DFT (PBEsol) predicts that beryllium (P63/mmc) (under an applied pressure of 2.5 GPa) has a density of states within about 0.2 eV of the Fermi level of 0.058 states/eV per atom, a Drude plasma energy (mean over directions) of 5.718 eV, a Drude plasma energy (in the basal plane) of 6.130 eV, a Drude plasma energy (along c) of 4.789 eV, a resistivity times mean free path, ρλ (mean over directions) of 19.11 10⁻¹⁶ Ω m² and a resistivity times mean free path, ρλ (in the basal plane) of 16.99 10⁻¹⁶ Ω m².
DFT (PBE) gives MoPt (Pmma) (+2.25% biaxial strain in the (010) plane, other dimensions held) a density of states within about 0.2 eV of the Fermi level of 0.779 states/eV per atom, a mean Fermi velocity of 3.663 10⁵ m/s, an energy relative to the unstrained cell of 31.52 meV/atom and a mean in-plane stress, positive in tension of 13.66 GPa.
DFT (PBE) gives MoVTaP3 (P3m1) a density of states within about 0.2 eV of the Fermi level of 0.424 states/eV per atom.
LDA (VWN) predicts that ScCu2 (I4/mmm) has a density of states within about 0.2 eV of the Fermi level of 0.388 states/eV per atom and a mean Fermi velocity of 5.006 10⁵ m/s.
DFT (PBEsol) gives WTiN (P4/nmm) a density of states within about 0.2 eV of the Fermi level of 0.802 states/eV per atom, a shear modulus (Hill average) of 106.5 GPa, a Young's modulus (Hill average) of 280.6 GPa, an elastic constant C11 of 451.8 GPa, an elastic constant C12 of 223.9 GPa and an elastic constant C13 of 164.3 GPa.
DFT (PBEsol) predicts that CsCl-type nickel monoaluminide has a density of states within about 0.2 eV of the Fermi level of 0.417 states/eV per atom, a mean Fermi velocity of 7.299 10⁵ m/s, a shear modulus (Hill average) of 77.96 GPa, a Young's modulus (Hill average) of 203.5 GPa, an elastic constant C11 of 222.5 GPa and an elastic constant C12 of 149.7 GPa. In experiments on NiAl (Pm-3m), the shear modulus is 71.5 GPa (B2, 298 K), the Young's modulus is 195 GPa (single crystal, scanning acoustic microscopy and depth-sensing indentation), the C11 is 199 GPa and the C12 is 135.4 GPa (single crystal).
DFT (PBEsol) predicts that fcc aluminum has a density of states within about 0.2 eV of the Fermi level of 0.408 states/eV per atom, a Drude plasma energy (mean over directions) of 12.48 eV and a resistivity times mean free path, ρλ (mean over directions) of 4.973 10⁻¹⁶ Ω m². As measured, it has a plasma energy of 12.5 eV (Drude fit to optical data) and a product of resistivity and mean free path of 7.6 10⁻¹⁶ Ω m² (single crystal, by Fuchs' model, residual resistivity against thickness).
WC gives AgAl (P4/nmm) a density of states within about 0.2 eV of the Fermi level of 0.385 states/eV per atom and a mean Fermi velocity of 8.868 10⁵ m/s.
DFT (PBEsol) predicts that fcc calcium has a density of states within about 0.2 eV of the Fermi level of 1.245 states/eV per atom, a mean Fermi velocity of 3.530 10⁵ m/s, a shear modulus (Hill average) of 8.21 GPa, a Young's modulus (Hill average) of 21.37 GPa, an elastic constant C11 of 22.88 GPa and an elastic constant C12 of 15.52 GPa. When it is measured, the shear modulus is 7.9 GPa (α (A1), 298 K), the Young's modulus is 20 GPa (fcc), the C11 is 22.8 GPa (single crystal) and the C12 is 18.2 GPa.
r2SCAN meta-GGA predicts that TiZrN2 (R3m) has a density of states within about 0.2 eV of the Fermi level of 0.384 states/eV per atom and a mean Fermi velocity of 4.448 10⁵ m/s.
DFT (PBEsol) predicts that NbW (Pm-3m) has a density of states within about 0.2 eV of the Fermi level of 0.578 states/eV per atom, a shear modulus (Hill average) of 88.35 GPa, a Young's modulus (Hill average) of 237.3 GPa, an elastic constant C11 of 406.2 GPa, an elastic constant C12 of 174.9 GPa and an elastic constant C44 of 73.71 GPa.
DFT-LDA gives AlB2-type niobium diboride (P6/mmm) (uniaxial [0001] strain of +1%) a density of states within about 0.2 eV of the Fermi level of 0.339 states/eV per atom and a mean Fermi velocity of 8.272 10⁵ m/s.
DFT (PBEsol) predicts that AlTi2N MAX phase (-0.5% (0001) biaxial strain) has a density of states within about 0.2 eV of the Fermi level of 0.458 states/eV per atom, an energy relative to the unstrained cell of 0.719 meV/atom and a mean in-plane stress, positive in tension of -1.772 GPa.
PW91 gives AlB2-type zirconium diboride a density of states within about 0.2 eV of the Fermi level of 0.104 states/eV per atom.
DFT (PBEsol) gives HgS (P3121) a density of states within about 0.2 eV of the Fermi level of 0.320 states/eV per atom and an energy relative to the zinc blende structure of 118.2 meV/atom.
PBE+D3 gives rocksalt lanthanum antimonide (remark: doubtful) a density of states within about 0.2 eV of the Fermi level of 0.150 states/eV per atom.
rSCAN gives Al3Co (P4/mmm) a density of states within about 0.2 eV of the Fermi level of 0.399 states/eV per atom and a mean Fermi velocity of 6.281 10⁵ m/s.
r2SCAN meta-GGA predicts that alpha-zirconium (P63/mmc) (under an applied pressure of 6 GPa) has a density of states within about 0.2 eV of the Fermi level of 0.836 states/eV per atom, a mean Fermi velocity of 3.818 10⁵ m/s, a Drude plasma energy (mean over directions) of 4.261 eV, a Drude plasma energy (in the basal plane) of 4.091 eV, a Drude plasma energy (along c) of 4.582 eV and a resistivity times mean free path, ρλ (mean over directions) of 13.70 10⁻¹⁶ Ω m².
optB88-vdW predicts that niobium phosphide (P-6m2) has a density of states within about 0.2 eV of the Fermi level of 0.316 states/eV per atom and a mean Fermi velocity of 2.992 10⁵ m/s.
DFT (PBE) predicts that epsilon-dititanium nitride (+2.4% (001) biaxial strain) has a density of states within about 0.2 eV of the Fermi level of 0.505 states/eV per atom, an energy relative to the unstrained cell of 18.17 meV/atom and a mean in-plane stress, positive in tension of 9.544 GPa.
DFT (PBEsol) gives δ-titanium dihydride (Fm-3m) a density of states within about 0.2 eV of the Fermi level of 0.561 states/eV per atom, a mean Fermi velocity of 1.952 10⁵ m/s, a Drude plasma energy (mean over directions) of 2.948 eV and a resistivity times mean free path, ρλ (mean over directions) of 10.69 10⁻¹⁶ Ω m².
r2SCAN meta-GGA gives hcp scandium a density of states within about 0.2 eV of the Fermi level of 1.929 states/eV per atom, a shear modulus (Hill average) of 28.04 GPa, a Young's modulus (Hill average) of 71.94 GPa, an elastic constant C11 of 99.24 GPa, an elastic constant C12 of 43.86 GPa and an elastic constant C13 of 28.68 GPa. As measured, it has a shear modulus of 29.4 GPa (α, hcp, 300 K), a Young's modulus of 75.2 GPa (α, hcp, 300 K), a C11 of 95 GPa, a C12 of 39.7 GPa (single crystal) and a C13 of 29.4 GPa (single crystal).
WC gives MoZr2C (P63/mmc) a density of states within about 0.2 eV of the Fermi level of 0.973 states/eV per atom.
WC+SOC gives RhRu (P-3m1) a density of states within about 0.2 eV of the Fermi level of 0.996 states/eV per atom and a mean Fermi velocity of 4.620 10⁵ m/s.